| Crystal | Symmetry | Case | Method | Remark | Result | experimental value |
|---|---|---|---|---|---|---|
| AlIn₂AsSb₂ | Pm | neutral indium vacancy (site 1 of 4), 24-atom cell | HSE06 hybrid DFT | - | calculated widest gap near the Fermi level 0.290 eV; calculated gap between filled and empty levels 0.000 eV | - |
| cubic SnO₂ | Pa3̄ | - | r2SCAN meta-GGA | - | calculated widest gap near the Fermi level 1.591 eV; calculated gap between filled and empty levels 1.591 eV | SnO2 (rutile, P42/mnm): band gap = 3.7 eV |
| Ge3Si | P3 | Sb substituting for Si (site 1 of 3), 5.56% Sb | r2SCAN meta-GGA | - | calculated widest gap near the Fermi level 0.300 eV; calculated gap between filled and empty levels 0.000 eV | - |
| AlGa₂In₃As₆ | P2 | cadmium incorporated on the indium sublattice (site 2 of 2), 1 in 6 | HSE06 hybrid DFT | - | calculated widest gap near the Fermi level 0.746 eV; calculated gap between filled and empty levels 0.000 eV | - |
| ordered Ge₀.₆₂₅Si₀.₃₇₅ | Amm2 | antimony incorporated on the germanium sublattice (site 3 of 4), 1 in 20 | r2SCAN meta-GGA | - | calculated widest gap near the Fermi level 0.481 eV; calculated gap between filled and empty levels 0.000 eV | - |
| ordered Sc₀.₂₅In₀.₅Al₀.₂₅N | P3m1 | neutral indium self-interstitial, 32-atom cell | HSE06 hybrid DFT | - | calculated widest gap near the Fermi level 0.775 eV; calculated gap between filled and empty levels 0.000 eV | - |
| Na2ScAgF6 | R3 | neutral Na vacancy (site 2 of 2), 30-atom cell | DD-RSH-CAM | doubtful | calculated widest gap near the Fermi level 5.289 eV | - |
| BiSbOS₂ | Cmme | - | HSE06+D3(BJ) | - | calculated widest gap near the Fermi level 0.402 eV; calculated gap between filled and empty levels 0.402 eV | - |
| zinc-blende BP | F4̄3m | cadmium incorporated on the boron sublattice, 1 in 27 | DSH | - | calculated widest gap near the Fermi level 1.044 eV; calculated gap between filled and empty levels 0.000 eV | undoped BP (F-43m): band gap = 2.0 eV (300 K) |
| RbH₂OF | Pnma | - | HSE06 hybrid DFT | - | calculated widest gap near the Fermi level 7.315 eV; calculated gap between filled and empty levels 7.315 eV | - |
| Ag2O3 | Fdd2 | In substituting for Ag, 25% In | r²SCAN+D4 | - | calculated widest gap near the Fermi level 0.630 eV; calculated gap between filled and empty levels 0.630 eV | - |
| SnHgBaS₄ | Ama2 | lead incorporated on the barium sublattice, 1 in 4 | r²SCAN+SOC | - | calculated widest gap near the Fermi level 2.328 eV; calculated gap between filled and empty levels 2.328 eV | undoped SnHgBaS4 (Ama2): band gap = 2.77 eV (powder) |
| Cs2MnBr6 | Fm-3m | Bi substituting for Mn, 1 in 4 | r2SCAN meta-GGA | - | calculated widest gap near the Fermi level 0.770 eV; calculated gap between filled and empty levels 0.157 eV | - |
| MoSr₂O₅ | C2/m | - | optB86b-vdW | - | calculated widest gap near the Fermi level 2.490 eV; calculated gap between filled and empty levels 2.490 eV | - |
| ordered Ga₀.₃₇₅Al₀.₆₂₅As | Pm | - | DFT-LDA | - | calculated widest gap near the Fermi level 1.144 eV; calculated gap between filled and empty levels 1.144 eV | - |
| CdZn2SSe2 | I-4m2 | Bi substituting for Se, 1 in 10 | DD-r²SCANH | - | calculated widest gap near the Fermi level 1.290 eV; calculated gap between filled and empty levels 1.290 eV; net spin moment of the cell 1 μB; largest spin moment on one atom 0.251 μB | - |
| Al6P2As3Sb | Pmm2 | neutral Al vacancy (site 2 of 6), 24-atom cell | HSEsol | doubtful: the moment doesn't fit the electron count, so bands are partly filled on this k-mesh | calculated widest gap near the Fermi level 1.025 eV; calculated gap between filled and empty levels 0.000 eV; net spin moment of the cell 0.750 μB; largest spin moment on one atom 0.127 μB | - |
| willemite-type Zn₂GeO₄ | - | indium incorporated on the zinc sublattice (site 1 of 2), 1 in 12 | HSE06 hybrid DFT | - | calculated widest gap near the Fermi level 3.574 eV; calculated gap between filled and empty levels 0.000 eV | undoped Zn2GeO4 (willemite, R-3): band gap = 4.6 eV |
| chalcopyrite ZnGeP₂ | I4̄2d | cobalt incorporated on the zinc sublattice, 1 in 8 | DFT (PBEsol) | doubtful | calculated widest gap near the Fermi level 0.543 eV | undoped ZnGeP2 (chalcopyrite, I-42d): band gap = 2.2 eV (0 K, direct) |
| Eu₂OI₂ | Ibam | sulfur incorporated on the oxygen sublattice, 1 in 6 | r²SCANh | - | calculated widest gap near the Fermi level 0.796 eV; calculated gap between filled and empty levels 0.796 eV; net spin moment of the cell 84 μB; largest spin moment on one atom 6.801 μB | - |
| chalcopyrite MgGeP₂ | - | - | HLE16 | - | calculated widest gap near the Fermi level 2.111 eV; calculated gap between filled and empty levels 2.111 eV | MgGeP2 (sphalerite, F-43m): band gap = 2.0 eV |
| α-MoNiO₄ | C2/m | platinum incorporated on the nickel sublattice (site 2 of 2), 1 in 4 | vdW-DF-cx+U | - | calculated widest gap near the Fermi level 1.605 eV; calculated gap between filled and empty levels 1.605 eV | undoped MoNiO4 (C2/m): band gap = 2.2 eV |
| Ag2CdGeS4 | Pmn21 | - | BEEF-vdW | - | calculated widest gap near the Fermi level 0.812 eV; calculated gap between filled and empty levels 0.812 eV | Ag2CdGeS4 (Pna21): optical gap = 2.32 eV (at an unstated temperature, by diffuse reflectance spectroscopy) |
| InKO₂ | R3̄m | neutral potassium self-interstitial, 28-atom cell | DFT (PBEsol) | - | calculated widest gap near the Fermi level 2.309 eV; calculated gap between filled and empty levels 0.000 eV | - |
| CaMgSc4O8 | R3m | - | r²SCAN0 | - | calculated widest gap near the Fermi level 6.832 eV; calculated gap between filled and empty levels 6.832 eV | - |
| Bi₂Se₃ | R3̄c | neutral selenium self-interstitial, 30-atom cell | HSE06 hybrid DFT | - | calculated widest gap near the Fermi level 1.147 eV; calculated gap between filled and empty levels 1.147 eV | undoped Bi2Se3 (tetradymite type, R-3m): band gap = 0.28 eV |
| BeSe₁₇ | P1 | - | HSE06+D3(BJ) | - | calculated widest gap near the Fermi level 0.945 eV; calculated gap between filled and empty levels 0.945 eV | - |
| CuInSnS4 | Imma | - | r2SCAN meta-GGA | - | calculated widest gap near the Fermi level 0.709 eV; calculated gap between filled and empty levels 0.709 eV | CuInSnS4 (alloy, Fd-3m): band gap = 1.52 eV (UV-vis-NIR spectroscopy) |
| HgBaSe₂ | Pmc2₁ | cadmium incorporated on the mercury sublattice (3-fold site), 25% Cd | r²SCAN+D3(BJ)-ATM | - | calculated widest gap near the Fermi level 1.249 eV; calculated gap between filled and empty levels 1.249 eV | undoped HgBaSe2 (Pmc21): band gap = 1.56 eV (optical diffuse reflectance spectroscopy) |
| TaSrNO₂ | P4mm | - | HISS | - | calculated widest gap near the Fermi level 3.327 eV; calculated gap between filled and empty levels 3.327 eV | TaSrNO2 (perovskite, I4/mcm): optical gap = 2.1 eV (powder, 298 K, diffuse reflectance onset) |
| SrCa3Sn4O12 | Pm | - | r2SCAN meta-GGA | - | calculated widest gap near the Fermi level 3.044 eV; calculated gap between filled and empty levels 3.044 eV | - |
| KLaGeS4 | P21 | neutral Ge vacancy, 28-atom cell | HSE06 hybrid DFT | - | calculated widest gap near the Fermi level 2.599 eV; calculated gap between filled and empty levels 2.599 eV | undoped KLaGeS4 (P21): band gap = 3.34 eV |